PBE gives CaCdHg6S8 [P-42m] (at p = 4 GPa) an electron effective mass m* of 0.06 m0. PBE predicts that LaY2LuO6 [Cm] (+1.5% biaxial (100) strain at constant perpendicular cell length) has a ΔE vs. the undeformed cell of 6.254 meV/atom and an average of the two in-plane principal stresses (tension taken as positive) of 4.733 GPa. PBE predicts that Hf2NbC2N [I4mm] has an enthalpy of formation of -1.2 eV/atom. PBE+D3(BJ) predicts that tetragonal perovskite PbVO3 (ferromagnetic configuration) has a mean atomic volume of 14 Å3/atom. In the lab, PbVO3 (P4mm) shows a volume of 13.45 Å³/atom (90 K, diffraction).